According to PBE, a (001) slab of yttrium scandium nitride (YSc<sub>2</sub>N<sub>3</sub>) (Immm) (film 14.7 angstroms in thickness) has a work function of 3.55 eV.

At the HSE06 level, a sheet of graphite (carbon) (P6<sub>3</sub>/mmc) (1 monolayer) (remark: doubtful) shows a work function of 4.31 eV. Experiment gives C (graphene, P63/mmc) a work function of 4.6 eV (monolayer).

At the PBE level, a neutral In-on-Tl antisite defect (site 2 of 2) in thallium indium nitride (TlInN<sub>2</sub>) (P3m1) (32 atoms/cell) shows a theoretical gap between filled and empty levels of 0.000 eV.

According to PBEsol+U, hafnium zirconium vanadium sulfide (HfZrV<sub>2</sub>S<sub>8</sub>) (P1) has a largest spin moment on one atom of 1.570 μB.

According to PBEsol, a (110) slab of magnesium zinc oxide (MgZn<sub>4</sub>O<sub>5</sub>) (I4/mmm) (film 8.5 angstroms in thickness) has a theoretical band gap of 1.12 eV. When Zn0.8Mg0.2O (alloy, wurtzite, P63mc) is measured, the optical gap is 3.75 eV (film, 300 K, nominal composition, Mg fraction 0.1725 by EDX, Tauc plot of absorption).

According to SevenNet-0 (machine-learned potential), a (11-20) slab of Pb<sub>2</sub>SnS<sub>2</sub>Se (P3m1) (film 4.3 angstroms in thickness) has a surface energy of 0.12 J/m2.

According to PET-OMat-S (machine-learned potential), K<sub>4</sub>Na<sub>2</sub>Al<sub>2</sub>As<sub>3</sub>P (Cm) has a bulk modulus of 22 GPa.

According to PBEsol, a (001) slab of OsSbSe (P2<sub>1</sub>/c) (film 5.9 angstroms in thickness) has a work function of 4.65 eV.

According to r2SCAN, tantalum niobium nitride (TaNb<sub>2</sub>N<sub>3</sub>) (P-6m2) has a lattice constant a of 2.947 Å and a lattice constant c of 8.641 Å.

At the PBE+D3 level, the (010) surface of Ge2N2O (Cmc21) (5.8 Å film) (remark: doubtful: it includes the strain energy of another functional's geometry) shows a surface energy of 1.59 J/m2.

At the PBE level, indium gallium telluride (InGaTe<sub>2</sub>) (I222) shows a mean distance from Ga to its 4 nearest neighbours of 3.077 Å.

According to PET-OMat-S (machine-learned potential), a neutral S-site vacancy in Tl<sub>3</sub>NbS<sub>2</sub>Se<sub>2</sub> (Fmm2) (32 atoms per supercell, pure elements as reference) has a formation energy of 3.25 eV.